DFT results

Within rVV10, Hf3TiSe5Te3 (P3m1) (at 8 GPa) (remark: without LO-TO splitting) is found to have an ω_max(Γ) of 295 1/cm.
Within PET-MAD-S 1.6 (machine-learned potential), cubic Al4TaZr (F-43m) (remark: without LO-TO splitting) is found to have an ω_max(Γ) of 538 1/cm.
triclinic Bi2ScSbS6 (P1) ([001] axis strained uniaxially by +2.4%) was studied in PET-OMAD-S (machine-learned potential), where its energy relative to the unstrained structure equals 2.026 meV per atom and its longitudinal stress in uniaxial tension (+) or compression (−) equals 1.090 GPa.
Within HISS, orthorhombic ordered Zn0.5Hg0.5Te (Pmn2_1) (at 1 gigapascals) is found to have a theoretical energy band gap of 1.32 eV.
Within LDA, orthorhombic ZnNiRuZr (Pmmm) is found to have a formation energy per atom of -0.43 eV atom⁻¹.
tetragonal Co3W (I4/mmm) was studied in r²SCAN, where its density of electronic states g(E) within roughly 0.4 eV on either side of the Fermi level equals 0.740 states/eV per atom, its spin polarisation of the electronic states near the Fermi level equals -28.92 % and its maximum site-projected spin moment equals 1.455 μ_B.
rhombohedral ZnLaPO (R-3m) was studied in HSE (remark: without LO-TO splitting), where its ω_max(Γ) equals 428 1/cm.
Within vdW-DF3-opt1, Cu2O (Pn-3m) (at 2 GPa) is found to have an atomic volume of 12.5 Å³/atom. As measured, Cu2O (Pn-3m) at ambient pressure has a volume of 12.97 Å³/atom (diffraction).
CuAgAl2O4 (P-3m1) (2 + 2 superlattice) was studied in r²SCAN, where its density equals 5.747 g/cm^3, its mean nearest-neighbour distance equals 1.918 Å, its a-axis lattice constant equals 2.863 Å, its c lattice constant equals 23.56 Å, its average distance between Ag and its 2 nearest neighbours equals 2.110 Å and its average distance between Cu and its 2 nearest neighbours equals 1.866 Å.
Within vdW-DF, trigonal ordered Cs0.5K0.5ZnP (P-3m1) is found to have a formation energy per atom of -0.63 eV atom⁻¹.
cubic Bi3Pt4Sc4Sb (P-43m) was studied in BEEF-vdW, where its atomic volume equals 23.3 Å³/atom.
Within PET-OMAD-S+D3(BJ) (machine-learned potential), monoclinic Al2SSe2 (C2/m) is found to have a lowest optical phonon frequency at Γ (imaginary shown as negative) of 39.20 1/cm, a κl,avg (300 K) of 5.804 W/m-K and an average lattice thermal conductivity of the isotopically pure crystal at 300 K of 5.950 W/m-K.
Within PET-MAD-S 1.6 (machine-learned potential), Cs5CuSbAs (R3m) is found to have a formation energy per atom of -0.47 eV atom⁻¹.
Within SevenNet-0 (machine-learned potential), MgCdH2O2F2 (Pm) (remark: without LO-TO splitting) is found to have an ω_max(Γ) of 3520 1/cm.
trigonal Ge5SnS5Te (P3m1) (-1.2% isotropic strain within the (0001) plane) was studied in rVV10 (remark: doubtful), where its lattice strain perpendicular to the (0001) planes equals 1.765 %.
hexagonal GaAgTi6 (P-6m2) was studied in LDA+SOC (remark: doubtful: the average over energy may be far from the value at the Fermi level itself, and can even change the other way), where its density of electronic states g(E) within roughly 0.2 eV on either side of the Fermi level equals 1.512 states/eV per atom.